With HSE06, we obtain for Sc5CuSe6S2 (No. 160) a calculated smallest direct gap of 1.995 eV.
With r2SCAN+rVV10, we obtain for SnGe6Se3Te4 (No. 160) (remark: doubtful: the gap is so narrow that the bands may be inverted) a hole mass (harmonic mean over directions) of 1.167 m_e.
Calculations on strontium palladium arsenide (Sr2Pd4As3) (No. 119) (+0.5% biaxial strain in the (001) plane) with r2SCAN yield a lattice constant a of 4.359 Å, a lattice constant c of 19.86 Å, a density of 7.265 g/cm³, a mean distance to the nearest neighbour of 2.659 Å, a shortest distance from Sr to its first shell of neighbours of 3.256 Å and a longest distance from Sr to its first shell of neighbours of 3.479 Å.
With PBEsol, we obtain for Ti5Al3C (P63/mcm) a formation energy of -0.46 eV/atom.
Calculations on LaSc2ZnN (P4/mmm) with MACE-MPA-0 (machine-learned potential) yield a volume of 20.1 Å³/atom.
Calculations on cesium nickel oxide (Cs3NiO2) (No. 136) with mBEEF yield a net magnetic moment of 0.17 μB/atom.
With HSE06, we obtain for gamma-CsPbI3 (Pnma) (-0.75% biaxial strain in the (001) plane) a volume of 47.1 Å³/atom. Experimentally, unstrained CsPbI3 (Pnma) has a volume of 47.46 Å³/atom (295 K, diffraction).
Calculations on AgInSe2 (R-3m) with HSE06 yield a volume of 22.7 Å³/atom. As measured, AgInSe2 (I-42d) has a volume of 27.27 Å³/atom (diffraction).